Relaxed structures from a DFT study of Au on Mo's site in MoS2 (R3m)

They can include metastable forms and reference structures, such as a clean host or a free molecule. Learned potentials proposed many of the starting structures, and made any amorphous part.

A periodic cell (AuMo15S32, charge -1), relaxed in r2SCAN+rVV10:
48
Lattice="6.3508 -3.6667 -6.1949 0 7.3333 -6.1949 6.3508 3.6667 6.1949" pbc="T T T"
S 6.352 -1.647 -7.793
S 4.76 0.987 -7.771
S 7.947 0.988 -7.772
S 3.208 3.665 -7.772
S 6.355 3.697 -7.777
S 9.501 3.668 -7.771
S 1.685 6.395 -7.732
S 11.025 6.399 -7.73
Mo 4.793 -0.829 -6.224
Mo 7.914 -0.829 -6.227
Mo 3.191 1.863 -6.202
Mo 6.355 1.883 -6.211
Mo 9.519 1.863 -6.202
Mo 1.673 4.499 -6.179
Mo 11.038 4.502 -6.179
Mo 4.788 4.593 -6.204
Mo 7.923 4.594 -6.203
S 6.354 -1.682 -4.671
S 7.937 0.968 -4.651
S 4.773 0.969 -4.65
S 3.234 3.648 -4.616
S 9.477 3.65 -4.615
S 6.355 3.689 -4.639
S 1.744 6.357 -4.584
S 4.809 6.417 -4.628
S 7.9 6.418 -4.627
S 10.97 6.362 -4.583
S 4.801 -0.912 -1.578
S 7.91 -0.911 -1.576
S 3.155 1.843 -1.553
S 9.549 1.844 -1.55
S 6.353 1.854 -1.563
S 4.765 4.592 -1.558
S 7.941 4.592 -1.557
S 6.353 7.327 -1.528
Mo 3.268 -0.001 -0.001
Mo 6.355 0.013 -0.011
Mo 9.442 0.003 0.002
Mo 4.758 2.76 -0.01
Mo 7.948 2.761 -0.008
Mo 6.354 5.493 0.005
Au 6.357 10.407 0.063
S 3.147 1.853 1.524
S 6.352 1.854 1.545
S 9.558 1.855 1.527
S 4.758 4.584 1.554
S 7.949 4.585 1.554
S 6.354 7.312 1.551

A periodic cell (AuMo15S32, charge -1, atomic moments summing to 1.7 μB), relaxed in r2SCAN+rVV10 with forces of up to 0.15 eV/Å left:
48
Lattice="6.3508 -3.6667 -6.1949 0 7.3333 -6.1949 6.3508 3.6667 6.1949" pbc="T T T"
S 6.354 -1.695 -7.796
S 4.763 0.966 -7.775
S 3.212 3.667 -7.769
S 6.354 3.685 -7.766
S 9.497 3.667 -7.769
S 1.692 6.417 -7.714
S 11.017 6.418 -7.713
Mo 4.763 -0.849 -6.229
Mo 7.945 -0.849 -6.229
Mo 3.195 1.859 -6.204
Mo 6.354 1.862 -6.213
Mo 9.514 1.859 -6.204
Mo 1.682 4.523 -6.175
Mo 11.027 4.524 -6.176
Mo 4.784 4.595 -6.201
Mo 7.925 4.595 -6.2
S 6.355 -1.764 -4.702
S 4.773 0.946 -4.652
S 7.936 0.946 -4.653
S 3.237 3.646 -4.615
S 9.472 3.646 -4.615
S 6.354 3.676 -4.643
S 1.762 6.367 -4.586
S 4.817 6.413 -4.616
S 7.892 6.413 -4.615
S 10.948 6.367 -4.585
S 4.807 -0.921 -1.588
S 7.903 -0.921 -1.587
S 6.354 1.847 -1.562
S 3.182 1.852 -1.561
S 9.526 1.852 -1.559
S 1.595 4.633 -1.581
S 4.769 4.603 -1.559
S 7.939 4.603 -1.559
S 6.354 7.35 -1.524
Mo 3.305 0.03 0.001
Mo 6.354 -0.004 -0.011
Mo 9.404 0.03 0.003
Mo 4.766 2.771 -0.012
Mo 7.942 2.772 -0.011
Mo 6.354 5.508 0.003
Au 6.355 10.442 0.081
S 6.354 1.85 1.538
S 3.171 1.868 1.53
S 9.537 1.868 1.532
S 4.761 4.598 1.55
S 7.947 4.598 1.55
S 6.354 7.331 1.554

A periodic cell (AuMo15S32, charge +1), relaxed in r2SCAN+rVV10 with forces of up to 0.18 eV/Å left:
48
Lattice="6.3508 -3.6667 -6.1949 0 7.3333 -6.1949 6.3508 3.6667 6.1949" pbc="T T T"
S 6.336 -1.609 -7.874
S 1.759 6.297 -7.876
S 7.951 1.004 -7.785
S 6.353 3.668 -7.753
S 9.525 3.677 -7.711
S 7.952 6.406 -7.715
S 11.135 6.425 -7.609
Mo 7.944 -0.813 -6.254
Mo 3.268 7.281 -6.255
Mo 6.337 1.84 -6.206
Mo 9.519 1.833 -6.183
Mo 4.764 4.576 -6.205
Mo 7.915 4.57 -6.165
Mo 11.076 4.566 -6.111
Mo 9.494 7.301 -6.099
S 6.336 -1.762 -4.718
S 1.618 6.377 -4.717
S 4.749 0.929 -4.637
S 7.927 0.936 -4.642
S 9.476 3.621 -4.595
S 3.173 3.654 -4.646
S 6.321 3.653 -4.631
S 4.77 6.399 -4.635
S 7.873 6.398 -4.594
S 10.975 6.329 -4.527
S 4.842 -0.942 -1.594
S 6.358 1.83 -1.562
S 3.199 1.852 -1.586
S 4.759 4.585 -1.552
S 11.088 4.601 -1.58
S 9.525 7.304 -1.571
S 9.503 1.803 -1.518
S 7.911 4.56 -1.542
S 6.309 7.313 -1.527
Au 0.481 0.283 -0.186
Mo 6.343 0.007 0.005
Mo 4.772 2.748 -0.011
Mo 7.915 2.731 0.022
Mo 11.044 2.807 -0.016
Mo 6.328 5.484 0.02
Mo 9.516 5.493 -0.007
Mo 7.932 8.161 -0.017
S 3.159 1.825 1.498
S 6.324 1.831 1.575
S 9.522 1.855 1.585
S 4.749 4.56 1.571
S 7.929 4.572 1.567
S 6.361 7.308 1.579

A periodic cell (AuMo15S32, charge +1, atomic moments summing to 1.7 μB), relaxed in r2SCAN+rVV10 with forces of up to 0.18 eV/Å left:
48
Lattice="6.3508 -3.6667 -6.1949 0 7.3333 -6.1949 6.3508 3.6667 6.1949" pbc="T T T"
S 6.314 -1.61 -7.865
S 6.366 3.675 -7.748
S 9.531 3.683 -7.707
S 7.953 6.407 -7.713
S 11.119 6.425 -7.617
Mo 7.941 -0.828 -6.258
Mo 3.254 7.288 -6.261
Mo 3.179 1.838 -6.2
Mo 6.345 1.843 -6.205
Mo 9.527 1.833 -6.182
Mo 4.765 4.579 -6.205
Mo 7.925 4.577 -6.157
Mo 6.341 7.332 -6.188
Mo 11.069 4.552 -6.093
Mo 9.473 7.317 -6.1
S 6.309 -1.778 -4.741
S 1.597 6.361 -4.74
S 4.76 0.945 -4.631
S 7.934 0.924 -4.646
S 9.476 3.616 -4.585
S 3.194 3.652 -4.631
S 6.328 3.657 -4.631
S 4.758 6.404 -4.637
S 7.877 6.402 -4.586
S 10.954 6.314 -4.488
S 8.099 9.939 -1.674
S 4.835 -0.939 -1.595
S 6.362 1.83 -1.555
S 3.194 1.85 -1.595
S 4.769 4.586 -1.551
S 11.096 4.626 -1.588
S 1.608 4.665 -1.589
S 9.553 7.296 -1.589
S 9.499 1.796 -1.517
S 7.922 4.572 -1.539
S 6.298 7.329 -1.514
Au 0.425 0.245 -0.211
Mo 4.765 2.745 -0.015
Mo 7.924 2.744 0.021
Mo 11.044 2.842 -0.023
Mo 6.339 5.489 0.022
Mo 7.981 8.146 -0.025
S 3.15 1.819 1.495
S 6.327 1.833 1.566
S 9.519 1.853 1.584
S 4.757 4.556 1.568
S 7.94 4.582 1.566
S 6.364 7.316 1.581

A periodic cell (AuMo15S32, charge +3), relaxed in r2SCAN+rVV10:
48
Lattice="6.3508 -3.6667 -6.1949 0 7.3333 -6.1949 6.3508 3.6667 6.1949" pbc="T T T"
S 6.359 -1.62 -7.886
S 1.765 6.316 -7.878
S 6.37 3.681 -7.75
S 9.541 3.69 -7.693
S 7.941 6.407 -7.716
S 11.071 6.405 -7.634
Mo 4.756 -0.851 -6.225
Mo 6.361 1.847 -6.205
Mo 1.639 4.546 -6.208
Mo 4.779 4.589 -6.201
Mo 7.923 4.577 -6.153
Mo 11.053 4.586 -6.061
Mo 9.48 7.288 -6.106
S 6.354 -1.787 -4.727
S 1.623 6.407 -4.716
S 4.771 0.932 -4.65
S 7.949 0.917 -4.649
S 9.469 3.599 -4.581
S 3.195 3.665 -4.642
S 6.329 3.658 -4.624
S 4.767 6.421 -4.635
S 7.868 6.408 -4.581
S 10.906 6.286 -4.452
S 4.846 -0.926 -1.596
S 6.386 1.843 -1.561
S 3.225 1.865 -1.602
S 4.793 4.604 -1.554
S 11.103 4.621 -1.571
S 1.625 4.668 -1.592
S 9.545 7.312 -1.562
S 9.535 1.798 -1.522
S 7.928 4.582 -1.541
S 6.319 7.367 -1.497
Au 0.369 0.206 -0.225
Mo 3.27 -0.022 -0.067
Mo 1.617 2.834 -0.069
Mo 6.353 0.014 0.007
Mo 7.954 2.745 0.017
Mo 4.792 2.759 -0.017
Mo 3.196 5.494 0.014
Mo 6.356 5.512 0.026
Mo 9.524 5.5 -0.001
S 3.178 1.836 1.498
S 6.351 1.848 1.566
S 9.555 1.84 1.576
S 4.78 4.567 1.571
S 7.947 4.582 1.572
S 6.376 7.342 1.595

A periodic cell (AuMo15S32, charge -3), relaxed in r2SCAN+rVV10:
48
Lattice="6.3508 -3.6667 -6.1949 0 7.3333 -6.1949 6.3508 3.6667 6.1949" pbc="T T T"
S 6.35 -1.735 -7.754
S 4.769 0.936 -7.759
S 7.929 0.936 -7.758
S 3.22 3.639 -7.778
S 9.477 3.639 -7.778
S 6.349 3.663 -7.763
S 1.709 6.397 -7.751
S 10.989 6.396 -7.75
Mo 4.761 -0.857 -6.193
Mo 7.939 -0.856 -6.192
Mo 3.209 1.85 -6.196
Mo 6.35 1.843 -6.199
Mo 9.492 1.85 -6.196
Mo 1.682 4.475 -6.197
Mo 11.017 4.475 -6.198
Mo 4.78 4.575 -6.201
Mo 7.92 4.575 -6.201
Mo 3.317 7.332 -6.192
Mo 6.35 7.291 -6.197
Mo 9.384 7.332 -6.193
S 6.35 -1.729 -4.635
S 4.77 0.941 -4.632
S 7.929 0.943 -4.632
S 3.224 3.639 -4.616
S 9.475 3.64 -4.616
S 6.349 3.664 -4.639
S 1.708 6.39 -4.639
S 4.81 6.387 -4.606
S 7.89 6.387 -4.607
S 10.991 6.39 -4.638
S 4.807 -0.94 -1.591
S 7.892 -0.941 -1.59
S 3.162 1.843 -1.53
S 6.348 1.829 -1.545
S 9.536 1.843 -1.532
S 4.755 4.58 -1.546
S 7.943 4.58 -1.546
S 6.348 7.317 -1.537
Mo 4.756 2.75 0.006
Mo 7.944 2.75 0.004
Mo 6.35 5.493 0.004
Au 6.35 10.387 -0.003
S 3.161 1.84 1.539
S 9.538 1.841 1.538
S 6.349 7.32 1.535
S 6.35 1.826 1.553
S 4.754 4.585 1.555
S 7.946 4.585 1.554

A periodic cell (AuMo15S32, charge -3, atomic moments summing to 1.6 μB), relaxed in r2SCAN+rVV10:
48
Lattice="6.3508 -3.6667 -6.1949 0 7.3333 -6.1949 6.3508 3.6667 6.1949" pbc="T T T"
S 6.278 -1.639 -7.796
S 7.934 0.961 -7.77
S 6.353 3.672 -7.767
S 9.504 3.656 -7.759
S 4.794 6.398 -7.765
S 11.059 6.374 -7.753
Mo 7.912 -0.812 -6.196
Mo 9.499 1.842 -6.2
Mo 3.213 1.851 -6.204
Mo 6.345 1.853 -6.205
Mo 11.067 4.544 -6.199
Mo 4.775 4.568 -6.203
Mo 7.925 4.577 -6.201
Mo 3.247 7.263 -6.195
Mo 6.348 7.313 -6.197
Mo 9.48 7.319 -6.195
S 6.282 -1.629 -4.59
S 4.759 0.971 -4.616
S 7.932 0.967 -4.626
S 3.217 3.631 -4.618
S 6.353 3.671 -4.642
S 9.502 3.654 -4.638
S 1.703 6.255 -4.593
S 4.798 6.391 -4.627
S 7.925 6.404 -4.635
S 11.057 6.371 -4.64
S 7.927 -0.925 -1.562
S 6.334 1.826 -1.551
S 4.749 4.568 -1.552
S 11.109 4.633 -1.591
S 9.564 7.301 -1.591
S 8.039 9.927 -1.592
S 3.138 1.817 -1.533
S 9.512 1.818 -1.541
S 7.935 4.58 -1.547
S 6.329 7.323 -1.54
Au 0.47 0.286 0.006
Mo 4.742 2.733 0
Mo 7.923 2.737 0.001
Mo 11.037 2.872 -0.003
Mo 6.333 5.487 0
Mo 8.007 8.117 -0.004
S 3.14 1.817 1.532
S 9.515 1.816 1.537
S 7.939 4.581 1.547
S 6.33 7.329 1.529
S 6.333 1.825 1.552
S 4.746 4.566 1.553

A periodic cell (AuMo15S32, charge -2, atomic moments summing to 0.8 μB), relaxed in r2SCAN+rVV10:
48
Lattice="6.3508 -3.6667 -6.1949 0 7.3333 -6.1949 6.3508 3.6667 6.1949" pbc="T T T"
S 6.355 -1.692 -7.763
S 4.768 0.966 -7.766
S 7.94 0.967 -7.765
S 3.218 3.655 -7.777
S 6.354 3.683 -7.766
S 9.49 3.656 -7.777
S 1.691 6.397 -7.747
S 11.018 6.397 -7.746
Mo 4.782 -0.834 -6.206
Mo 7.927 -0.833 -6.206
Mo 3.207 1.862 -6.199
Mo 6.355 1.865 -6.205
Mo 9.504 1.863 -6.199
Mo 1.681 4.479 -6.189
Mo 11.029 4.48 -6.189
Mo 4.783 4.589 -6.202
Mo 7.927 4.589 -6.202
Mo 6.356 7.322 -6.201
S 6.356 -1.706 -4.662
S 4.774 0.962 -4.639
S 7.936 0.963 -4.639
S 3.232 3.647 -4.614
S 9.478 3.648 -4.613
S 6.355 3.68 -4.641
S 1.718 6.374 -4.61
S 4.809 6.406 -4.619
S 7.901 6.406 -4.619
S 10.992 6.375 -4.609
S 4.803 -0.923 -1.583
S 7.907 -0.923 -1.582
S 6.354 1.845 -1.55
S 3.159 1.845 -1.541
S 9.548 1.845 -1.541
S 4.76 4.59 -1.55
S 7.948 4.59 -1.55
S 6.354 7.32 -1.532
Mo 3.292 0.003 0
Mo 9.419 0.004 0.001
Mo 4.758 2.759 -0.002
Mo 7.951 2.759 -0.002
Mo 6.355 5.494 0.004
Au 6.356 10.397 0.027
S 3.155 1.849 1.532
S 6.354 1.843 1.544
S 9.553 1.849 1.533
S 6.354 7.315 1.541
S 4.756 4.588 1.553
S 7.953 4.588 1.552

A periodic cell (AuMo15S32, charge -2, atomic moments summing to 2.5 μB), relaxed in r2SCAN+rVV10 with forces of up to 0.15 eV/Å left:
48
Lattice="6.3508 -3.6667 -6.1949 0 7.3333 -6.1949 6.3508 3.6667 6.1949" pbc="T T T"
S 6.354 -1.716 -7.779
S 4.767 0.961 -7.771
S 7.942 0.961 -7.771
S 3.214 3.664 -7.766
S 6.354 3.678 -7.771
S 9.494 3.664 -7.766
S 1.759 6.384 -7.77
S 10.95 6.384 -7.77
Mo 4.766 -0.851 -6.22
Mo 7.944 -0.851 -6.22
Mo 3.199 1.858 -6.203
Mo 6.354 1.862 -6.21
Mo 9.51 1.859 -6.203
Mo 1.688 4.553 -6.181
Mo 4.791 4.591 -6.203
Mo 7.918 4.591 -6.202
Mo 11.02 4.553 -6.181
S 6.355 -1.778 -4.697
S 4.774 0.946 -4.646
S 7.935 0.946 -4.647
S 3.234 3.65 -4.622
S 6.354 3.676 -4.641
S 9.475 3.65 -4.623
S 1.818 6.352 -4.552
S 4.817 6.413 -4.62
S 7.891 6.412 -4.619
S 10.89 6.351 -4.551
S 4.811 -0.918 -1.584
S 7.899 -0.918 -1.583
S 3.18 1.849 -1.553
S 9.529 1.848 -1.552
S 6.355 1.852 -1.558
S 4.77 4.611 -1.557
S 7.939 4.61 -1.557
S 6.354 7.374 -1.522
Mo 3.304 0.019 0
Mo 6.355 0.002 -0.01
Mo 9.404 0.019 0.001
Mo 4.765 2.775 -0.008
Mo 7.944 2.775 -0.007
Mo 6.354 5.523 0.003
Au 6.354 10.464 0.068
S 3.171 1.859 1.53
S 6.354 1.854 1.542
S 9.539 1.859 1.53
S 6.354 7.362 1.542
S 4.763 4.606 1.551
S 7.945 4.606 1.552

A periodic cell (AuMo15S32, atomic moments summing to 0.9 μB), relaxed in r2SCAN+rVV10 with forces of up to 0.13 eV/Å left:
48
Lattice="6.3508 -3.6667 -6.1949 0 7.3333 -6.1949 6.3508 3.6667 6.1949" pbc="T T T"
S 6.353 -1.667 -7.794
S 4.758 0.982 -7.772
S 7.95 0.982 -7.773
S 3.209 3.664 -7.766
S 6.355 3.692 -7.768
S 9.5 3.665 -7.766
S 1.693 6.391 -7.728
S 11.018 6.394 -7.727
Mo 4.777 -0.844 -6.234
Mo 7.931 -0.845 -6.235
Mo 3.186 1.857 -6.2
Mo 6.354 1.874 -6.209
Mo 9.523 1.857 -6.201
Mo 1.677 4.521 -6.174
Mo 11.033 4.523 -6.174
Mo 4.783 4.596 -6.199
Mo 7.926 4.596 -6.199
S 6.354 -1.743 -4.701
S 4.771 0.954 -4.651
S 7.938 0.953 -4.652
S 3.235 3.646 -4.612
S 9.475 3.647 -4.613
S 6.355 3.685 -4.638
S 1.76 6.351 -4.58
S 4.809 6.419 -4.623
S 7.9 6.42 -4.622
S 10.951 6.353 -4.579
S 4.802 -0.916 -1.581
S 7.908 -0.916 -1.58
S 3.176 1.847 -1.567
S 9.532 1.848 -1.565
S 6.354 1.852 -1.565
S 4.77 4.599 -1.56
S 7.938 4.599 -1.559
S 6.354 7.34 -1.523
Mo 3.279 0.026 -0.003
Mo 6.354 0.012 -0.011
Mo 9.429 0.027 -0.001
Mo 4.761 2.767 -0.013
Mo 7.946 2.767 -0.012
Mo 6.354 5.498 0.007
Au 6.356 10.444 0.078
S 3.164 1.861 1.528
S 6.353 1.854 1.54
S 9.543 1.862 1.53
S 4.762 4.59 1.554
S 7.946 4.59 1.555
S 6.354 7.322 1.558

A periodic cell (AuMo15S32, atomic moments summing to 2.6 μB), relaxed in r2SCAN+rVV10 with forces of up to 0.15 eV/Å left:
48
Lattice="6.3508 -3.6667 -6.1949 0 7.3333 -6.1949 6.3508 3.6667 6.1949" pbc="T T T"
S 6.355 -1.657 -7.822
S 4.759 0.976 -7.774
S 7.95 0.976 -7.775
S 3.205 3.665 -7.765
S 6.354 3.684 -7.763
S 9.503 3.666 -7.765
S 1.689 6.41 -7.724
S 11.02 6.411 -7.723
Mo 4.774 -0.836 -6.231
Mo 7.935 -0.835 -6.231
Mo 3.184 1.853 -6.201
Mo 6.354 1.863 -6.21
Mo 9.524 1.853 -6.202
Mo 1.663 4.523 -6.177
Mo 11.045 4.524 -6.178
Mo 4.783 4.592 -6.198
Mo 7.925 4.592 -6.198
S 6.355 -1.726 -4.679
S 4.769 0.951 -4.649
S 7.94 0.951 -4.65
S 3.226 3.647 -4.616
S 9.483 3.647 -4.617
S 6.354 3.674 -4.64
S 1.75 6.372 -4.591
S 4.821 6.409 -4.614
S 7.888 6.409 -4.614
S 10.959 6.372 -4.591
S 4.809 -0.925 -1.585
S 7.9 -0.925 -1.585
S 3.17 1.843 -1.556
S 6.354 1.85 -1.568
S 9.538 1.843 -1.556
S 4.771 4.593 -1.561
S 7.937 4.593 -1.561
S 6.354 7.338 -1.53
Mo 3.292 0.001 0.004
Mo 6.354 0.009 -0.009
Mo 9.417 0.001 0.004
Mo 4.767 2.764 -0.011
Mo 7.942 2.764 -0.01
Mo 6.354 5.498 0.004
Au 6.355 10.51 0.076
S 3.158 1.86 1.527
S 6.354 1.853 1.546
S 9.55 1.86 1.528
S 4.764 4.587 1.554
S 7.944 4.587 1.554
S 6.354 7.322 1.556

A periodic cell (AuMo15S32, charge +2, atomic moments summing to 0.9 μB), relaxed in r2SCAN+rVV10 with forces of up to 0.20 eV/Å left:
48
Lattice="6.3508 -3.6667 -6.1949 0 7.3333 -6.1949 6.3508 3.6667 6.1949" pbc="T T T"
S 6.347 -1.603 -7.875
S 1.755 6.307 -7.873
S 6.363 3.675 -7.755
S 9.53 3.68 -7.711
S 7.947 6.408 -7.72
S 11.106 6.415 -7.622
Mo 6.35 1.846 -6.208
Mo 4.769 4.585 -6.208
Mo 7.92 4.576 -6.164
Mo 11.069 4.567 -6.102
Mo 9.485 7.292 -6.099
S 6.352 -1.753 -4.714
S 1.624 6.388 -4.717
S 4.762 0.936 -4.646
S 7.943 0.933 -4.647
S 9.476 3.615 -4.593
S 3.185 3.661 -4.648
S 6.326 3.659 -4.631
S 4.767 6.411 -4.64
S 7.864 6.402 -4.59
S 10.935 6.308 -4.495
S 4.839 -0.932 -1.599
S 6.373 1.836 -1.567
S 3.213 1.86 -1.597
S 4.777 4.592 -1.56
S 11.098 4.615 -1.576
S 1.615 4.669 -1.593
S 9.536 7.307 -1.572
S 9.523 1.8 -1.521
S 7.923 4.566 -1.546
S 6.315 7.331 -1.523
Au 0.418 0.249 -0.196
Mo 3.264 -0.031 -0.066
Mo 1.611 2.846 -0.063
Mo 6.345 0.014 0.001
Mo 7.935 2.737 0.016
Mo 4.784 2.754 -0.018
Mo 11.078 2.813 -0.023
Mo 3.186 5.498 0.008
Mo 6.345 5.494 0.016
Mo 9.52 5.497 -0.007
Mo 7.957 8.183 -0.02
S 3.173 1.833 1.496
S 6.339 1.839 1.568
S 9.539 1.852 1.58
S 4.768 4.564 1.567
S 7.939 4.576 1.566
S 6.367 7.319 1.579

A periodic cell (AuMo15S32, charge +2, atomic moments summing to 0.9 μB), relaxed in r2SCAN+rVV10:
48
Lattice="6.3508 -3.6667 -6.1949 0 7.3333 -6.1949 6.3508 3.6667 6.1949" pbc="T T T"
S 6.342 -1.656 -7.796
S 4.736 0.989 -7.765
S 7.936 0.961 -7.758
S 3.183 3.663 -7.75
S 6.345 3.684 -7.757
S 9.509 3.666 -7.761
S 1.662 6.374 -7.76
S 11.016 6.362 -7.788
Mo 4.739 -0.798 -6.202
Mo 7.956 -0.834 -6.2
Mo 9.521 1.847 -6.198
Mo 6.34 1.864 -6.195
Mo 1.622 4.58 -6.187
Mo 4.77 4.588 -6.191
Mo 7.925 4.598 -6.199
Mo 3.19 7.288 -6.186
Mo 9.432 7.303 -6.206
S 6.343 -1.672 -4.62
S 4.738 0.981 -4.624
S 7.936 0.958 -4.635
S 3.188 3.658 -4.628
S 6.351 3.684 -4.633
S 9.51 3.669 -4.636
S 1.683 6.364 -4.602
S 4.787 6.419 -4.63
S 7.9 6.419 -4.621
S 11.03 6.37 -4.631
S 4.776 -0.913 -1.557
S 7.889 -0.914 -1.58
S 6.332 1.849 -1.568
S 9.505 1.858 -1.55
S 4.757 4.583 -1.556
S 7.919 4.59 -1.56
S 6.354 7.336 -1.55
S 3.151 1.833 -1.544
Mo 6.351 0.023 -0.001
Au 12.271 0.281 -0.026
Mo 4.755 2.746 -0.001
Mo 7.911 2.761 -0.003
Mo 6.346 5.504 -0.001
Mo 9.507 5.514 0.003
Mo 4.734 8.192 -0.008
S 3.153 1.839 1.546
S 9.51 1.853 1.538
S 6.347 7.335 1.549
S 6.336 1.848 1.564
S 4.757 4.583 1.553
S 7.919 4.585 1.562

A periodic cell (AuMo15S32, charge +1, atomic moments summing to 1.7 μB), relaxed in r2SCAN+rVV10 with forces of up to 0.10 eV/Å left:
48
Lattice="6.3508 -3.6667 -6.1949 0 7.3333 -6.1949 6.3508 3.6667 6.1949" pbc="T T T"
S 6.333 3.647 -7.774
S 9.472 3.625 -7.786
S 1.728 6.362 -7.824
S 10.942 6.363 -7.829
S 6.335 -1.758 -7.741
S 7.923 0.916 -7.746
Mo 4.757 -0.876 -6.163
Mo 7.914 -0.876 -6.159
Mo 6.335 1.84 -6.197
Mo 9.514 1.825 -6.204
Mo 1.646 4.545 -6.234
Mo 11.025 4.545 -6.238
Mo 4.766 4.571 -6.217
Mo 7.904 4.571 -6.219
Mo 3.265 7.32 -6.214
S 3.18 3.65 -4.652
S 6.336 3.666 -4.651
S 9.49 3.652 -4.655
S 1.667 6.395 -4.679
S 11 6.394 -4.682
S 6.335 -1.678 -4.567
S 4.735 0.955 -4.631
S 7.936 0.957 -4.63
S 4.791 6.39 -4.632
S 7.881 6.39 -4.635
S 4.794 -0.933 -1.599
S 7.871 -0.934 -1.602
S 6.333 1.84 -1.568
S 4.751 4.566 -1.567
S 7.918 4.568 -1.567
S 11.096 4.584 -1.552
S 6.335 7.316 -1.578
S 9.547 7.293 -1.589
S 3.138 1.848 -1.538
S 9.529 1.849 -1.542
Au 6.335 10.524 -0.107
Mo 6.335 -0.003 -0.015
Mo 9.405 -0.014 -0.025
Mo 4.753 2.746 -0.001
Mo 7.917 2.746 -0.003
Mo 6.335 5.49 -0.019
Mo 9.508 5.492 -0.009
S 9.512 1.829 1.547
S 6.334 7.342 1.509
S 3.158 1.831 1.552
S 6.336 1.829 1.556
S 4.76 4.581 1.552
S 7.91 4.58 1.551

A periodic cell (AuMo15S32, charge +1, atomic moments summing to 1.6 μB), relaxed in r2SCAN+rVV10:
48
Lattice="6.3508 -3.6667 -6.1949 0 7.3333 -6.1949 6.3508 3.6667 6.1949" pbc="T T T"
S 4.772 0.972 -7.793
S 6.388 3.673 -7.769
S 1.746 6.343 -7.755
S 4.829 6.386 -7.773
S 7.952 6.397 -7.768
S 3.203 3.659 -7.736
S 11.11 6.412 -7.669
Mo 3.201 1.821 -6.21
Mo 6.381 1.842 -6.226
Mo 4.815 4.564 -6.197
Mo 7.958 4.574 -6.193
Mo 3.272 7.29 -6.212
Mo 9.475 7.325 -6.183
Mo 1.686 4.555 -6.133
Mo 11.089 4.574 -6.136
Au 0.094 6.976 -5.874
S 6.368 -1.816 -4.748
S 4.798 0.898 -4.679
S 7.963 0.897 -4.683
S 3.265 3.6 -4.616
S 6.386 3.646 -4.642
S 9.512 3.617 -4.614
S 4.845 6.403 -4.637
S 7.912 6.407 -4.626
S 1.886 6.273 -4.484
S 10.884 6.31 -4.473
S 0.017 2.02 -1.689
S 3.192 1.802 -1.598
S 6.37 1.831 -1.59
S 9.538 1.813 -1.589
S 1.636 4.642 -1.595
S 4.804 4.593 -1.572
S 7.945 4.594 -1.571
S 3.217 7.34 -1.538
S 6.38 7.372 -1.495
Mo 1.582 2.786 -0.108
Mo 11.138 2.791 -0.099
Mo 6.379 0 -0.021
Mo 4.78 2.742 -0.038
Mo 7.956 2.749 -0.033
Mo 3.211 5.495 -0.013
Mo 6.376 5.497 0.012
S 3.166 1.828 1.49
S 6.366 1.84 1.527
S 9.563 1.851 1.508
S 4.785 4.555 1.544
S 7.963 4.563 1.545
S 6.379 7.312 1.588

A periodic cell (AuMo15S32, atomic moments summing to 2.5 μB), relaxed in r2SCAN+rVV10 with forces of up to 0.10 eV/Å left:
48
Lattice="6.3508 -3.6667 -6.1949 0 7.3333 -6.1949 6.3508 3.6667 6.1949" pbc="T T T"
S 6.385 -1.595 -7.893
S 7.944 0.957 -7.764
S 9.493 3.63 -7.754
S 10.951 6.292 -7.844
S 7.855 6.386 -7.77
S 3.172 3.669 -7.706
S 6.328 3.664 -7.737
S 4.748 6.396 -7.709
S 1.596 6.4 -7.625
Mo 9.437 7.284 -6.25
Mo 4.752 -0.843 -6.231
Mo 3.173 1.824 -6.172
Mo 6.346 1.836 -6.19
Mo 9.511 1.828 -6.181
Mo 11.047 4.497 -6.181
Mo 4.773 4.566 -6.151
Mo 7.919 4.567 -6.184
Mo 6.349 7.319 -6.175
Mo 1.642 4.553 -6.099
Mo 3.221 7.289 -6.097
S 6.366 -1.813 -4.729
S 4.756 0.915 -4.63
S 7.928 0.927 -4.619
S 3.217 3.609 -4.58
S 6.36 3.648 -4.614
S 9.489 3.638 -4.609
S 11.044 6.322 -4.642
S 4.821 6.391 -4.579
S 7.936 6.399 -4.624
S 1.75 6.312 -4.48
S 9.501 1.843 -1.573
S 11.091 4.642 -1.571
S 3.178 1.785 -1.504
S 6.327 1.824 -1.54
S 4.766 4.57 -1.524
S 7.921 4.585 -1.537
S 6.377 7.344 -1.494
Au 12.283 0.205 -0.19
Mo 4.762 2.736 0.031
Mo 7.927 2.739 -0.001
Mo 1.623 2.831 -0.02
Mo 6.35 5.49 0.033
S 9.536 1.81 1.511
S 3.155 1.835 1.581
S 6.361 1.825 1.574
S 4.755 4.575 1.579
S 7.935 4.555 1.577
S 6.337 7.331 1.582

A periodic cell (AuMo15S32, charge -1, atomic moments summing to 1.6 μB), relaxed in r2SCAN+rVV10:
48
Lattice="6.3508 -3.6667 -6.1949 0 7.3333 -6.1949 6.3508 3.6667 6.1949" pbc="T T T"
S 6.339 -1.562 -7.881
S 4.763 0.977 -7.776
S 7.97 1.026 -7.784
S 6.377 3.696 -7.759
S 9.544 3.692 -7.726
S 7.973 6.42 -7.723
S 11.177 6.434 -7.626
Mo 7.943 -0.798 -6.262
Mo 3.24 7.285 -6.255
Mo 4.739 -0.799 -6.199
Mo 3.198 1.856 -6.204
Mo 6.36 1.871 -6.206
Mo 9.532 1.856 -6.189
Mo 4.778 4.591 -6.215
Mo 7.944 4.591 -6.172
Mo 11.116 4.539 -6.132
Mo 9.519 7.295 -6.116
S 1.546 6.396 -4.788
S 4.767 6.418 -4.654
S 6.333 -1.654 -4.638
S 7.944 0.949 -4.649
S 4.772 0.981 -4.629
S 9.511 3.644 -4.603
S 3.195 3.673 -4.642
S 6.346 3.684 -4.64
S 7.904 6.412 -4.603
S 11.005 6.333 -4.521
S 8.121 9.914 -1.732
S 4.828 -0.921 -1.593
S 6.377 1.838 -1.557
S 3.192 1.85 -1.586
S 4.773 4.587 -1.551
S 9.558 7.309 -1.596
S 9.55 1.803 -1.511
S 7.946 4.571 -1.545
S 6.32 7.309 -1.541
Au 0.411 0.323 -0.24
Mo 6.36 0.003 -0.004
Mo 4.773 2.747 -0.017
Mo 7.952 2.741 0.014
Mo 6.355 5.485 0.011
Mo 7.972 8.142 -0.043
S 3.15 1.826 1.491
S 6.345 1.837 1.555
S 9.562 1.842 1.561
S 4.765 4.563 1.559
S 7.958 4.579 1.559
S 6.381 7.313 1.557
